Computed values

## tetragonal ordered TiIn₀.₈Ga₀.₂ in P4/mmm
r2SCAN+D3(BJ)-ATM results
heat of formation: -0.33 eV atom⁻¹

## orthorhombic Hf₃VN in Cmcm
SevenNet-0 (machine-learned potential) results
elastic-constant Debye temperature T_D: 217.4 K

## trigonal CsSrSbBr₆ in P312, neutral point defect V_Br, 27-atom simulation cell
vdW-DF-cx results
net magnetic moment of the simulation cell (spin only): 1 μB
highest spin moment of any atom: 0.744 μB

## Hf2Nb4CN5 in P3m1, neutral Hf vacancy (next to 6 N), 48-atom cell, from the pure elements
DFT-PBEsol results
formation energy E_f: 2.85 eV

## monoclinic Sr₈Te₃SeH₈ in C2/m
DFT-r2SCAN results
conduction-band effective mass: 0.43 m0

## CuCoSnS4 in Imma
DFT-HSE06 results
calculated largest energy gap near the Fermi level: 1.407 eV
calculated HOMO-LUMO energy gap ΔE_HL: 1.407 eV

## hexagonal ordered LaAs₀.₅Sb₀.₅ (112̄0) in P6₃/mmc, 4.4 Å thick film
DFT-HSE06 results
calculated energy gap: 1.18 eV

## rhombohedral K₃Cu₃P₂ in R3̄m, neutral point defect Cu_P, 32-atom cell, chemical potentials of the pure elements
optB88-vdW results
remark: doubtful: it includes the strain energy of another functional's geometry
formation energy E_f: 3.32 eV

## epsilon-Fe₅Al₈, point defect Pd_Fe (12-fold site), 1/10 substitution
DFT-HSE06 results
remark: doubtful
energy of substitution: -1.22 eV

## tetragonal CaFePN in P4/nmm
DFT-r2SCAN results
volume: 13.3 Å³ per atom

## Ag3AsS4 in Pmn21
DFT-r2SCAN results
calculated largest energy gap near the Fermi level: 0.868 eV
calculated HOMO-LUMO energy gap ΔE_HL: 0.837 eV

## cubic Mn₃Pt in Pm3̄m
HSEsol results
remark: doubtful: the result may owe much to the strain of another method's geometry
electronic DOS in a window of about ±0.2 eV centered on the Fermi energy: 0.240 states/eV per atom
spin polarisation of the electronic states near the Fermi level: -8.31 %
highest spin moment of any atom: 3.812 μB
observed: ordered moment 3 μB (for Mn, give or take 0.3, at 77 K, by neutron diffraction, on a powder)

## SrBPO5 in P3121, neutral He interstitial, 24-atom cell, from the pure elements
mBEEF results
remark: doubtful: it includes the strain energy of another functional's geometry
formation energy E_f: 1.00 eV

## AgAt in F-43m, neutral Ag vacancy, 32-atom cell, At-rich
DFT-PBEsol results
formation energy E_f: -0.24 eV

## hexagonal ScV₂B₆ (101̄0) in P6/mmm, 13.6 Å thick film
DFT-PBEsol results
work function: 5.44 eV

## BaIrGa2 in P63/mmc, Zn substituting for Ga, 1 in 16
SevenNet-0 (machine-learned potential) results
energy of substitution: 0.38 eV